First-principles data

ordered Ba0.75Sr0.25O (space group Pm-3m) | AFQMC on the volume (with the RPA's size correction and r2SCAN's curve) | volume by AFQMC: 20.28 Å³ per atom | bulk modulus by AFQMC: 80 GPa
aluminium orthoborate (AlBO3) (space group C2/m) | AFQMC on the volume (with the RPA's size correction and r2SCAN's curve) | volume by AFQMC: 7.52 Å³ per atom | bulk modulus by AFQMC: 240 GPa; vs lab value: AlBO3 (R-3c): volume = 7.91 Å³/atom (diffraction), bulk modulus = 207.2 GPa (synchrotron powder XRD in a diamond anvil cell at room temperature)
ordered Cd0.5Zn0.5Te (space group P-4m2) | AFQMC on the volume (with the RPA's size correction and r2SCAN's curve) | volume by AFQMC: 31.21 Å³ per atom | bulk modulus by AFQMC: 48 GPa
Li2SrCaN2 (space group P-4m2) | AFQMC on the volume (with the RPA's size correction and r2SCAN's curve) | volume by AFQMC: 16.75 Å³ per atom | bulk modulus by AFQMC: 55 GPa
AlB4O6N (space group P63mc) | AFQMC on the volume (with the RPA's size correction and r2SCAN's curve) | volume by AFQMC: 7.53 Å³ per atom | bulk modulus by AFQMC: 281 GPa
magnesite (magnesium carbonate) (space group R-3c) | AFQMC on the volume (with the RPA's size correction and r2SCAN+rVV10's curve) | volume by AFQMC: 9.27 Å³ per atom | bulk modulus by AFQMC: 116 GPa; vs lab value: volume = 9.31 Å³/atom (297 K, diffraction), bulk modulus = 114 GPa (magnesite)
strontium tetraborate (SrB4O7) (space group Pmn21) | AFQMC on the volume (with the RPA's size correction and r2SCAN's curve) | volume by AFQMC: 8.32 Å³ per atom | bulk modulus by AFQMC: 161 GPa; vs lab value: volume = 8.37 Å³/atom (diffraction)
RbPN2 (space group Fd-3m) | AFQMC on the volume (with the RPA's size correction and r2SCAN's curve) | volume by AFQMC: 13.01 Å³ per atom | bulk modulus by AFQMC: 183 GPa
sodium aluminum tetrafluoride (NaAlF4) (space group Cmcm) | AFQMC on the volume (with the RPA's size correction and r2SCAN+rVV10's curve) | volume by AFQMC: 11.94 Å³ per atom | bulk modulus by AFQMC: 66 GPa; vs lab value: volume = 11.84 Å³/atom (diffraction)